[PBEsol] LuOs₂Si₂ (space group I4/mmm), (100)-oriented surface, 6.2 Å film: surface formation energy = 2.65 J m⁻²
[PBEsol] Bi, (0001)-oriented slab, about 8 Å thick, with In for the outermost Bi: calculated electronic band gap = 0.00 eV
[MACE-MPA-0 (machine-learned potential)] Al₈P₃As₂Sb₃ (space group P3m1), neutral antisite As on the Sb sublattice (As_Sb) (site 1 of 3), 48-atom cell, from the pure elements: formation energy E_f = -0.89 eV
[r²SCAN+rVV10] Rh: near-Fermi-level density of states (DOS, window half-width ≈ 0.2 eV) = 1.204 states/eV per atom, mean Fermi velocity ⟨v_F⟩ = 6.520 10⁵ m/s
[PBEsol] Ge₂N₂O (space group Cmc2₁), neutral native O interstitial (Oᵢ), 30-atom cell, from the pure elements: formation energy E_f = 0.85 eV
[GW (G0W0@PBE)] β-Y2Si2O7 (space group C2/m): calculated electronic band gap = 7.00 eV
[r2SCAN] chalcopyrite-type ZnSiP₂, (110)-oriented surface, 5.7 Å film: calculated lowest direct band-gap energy E_dir = 0.484 eV [measured: bulk ZnSiP2 (I-42d): smallest direct gap 2.96 eV (300 K, electroreflectance)]
[PBE] RuNiGeSi (space group P2₁): frequency of the lowest Γ-point optical mode (negative values denote imaginary frequencies) = 105.2 cm⁻¹
[PBE+D3(BJ)] Ta₃NbS₇Se (space group P3m1), neutral vacant S site (Va_S) (site 6 of 7), 36-atom cell: avg. 1NN radial relaxation around the defect (+ outward, − inward) = 0.231 angstrom, displacement d_max of the most displaced host atom = 0.564 angstrom
[PBEsol] Cu3Ti-type Cu₃Sn: near-Fermi-level density of states (DOS, window half-width ≈ 0.2 eV) = 0.265 states/eV per atom
[PBE+D3] Hg₂ZnSTe₂ (space group Imm2), (010)-oriented surface, 4.4 Å film (remark: doubtful: it includes the strain energy of another functional's geometry): surface formation energy = 0.30 J m⁻²
[LAK] AlSb (space group F-43m): calculated electronic band gap = 1.68 eV [measured: band gap 1.6 eV (sphalerite, 298 K)]
[SevenNet-0 (machine-learned potential)] SnC (space group P6₃mc), (10-10)-oriented surface, 12.3 Å film, hydrogen-capped: E_surf with the bulk solid and H₂ molecules as reference states = -0.079 J m⁻²
[PBE] Cu2Sb (space group P4/nmm), (001) surface, 6.2 Å film: surface formation energy = 0.39 J m⁻²
[r2SCAN] Cs₇KF₈ (space group Fm-3m): cell volume per atom = 26.2 A^3/atom
[PBEsol] anti-CdI2-type Ta₂C: cell volume per atom = 13.6 A^3/atom [measured: volume 13.77 Å³/atom (293 K, diffraction)]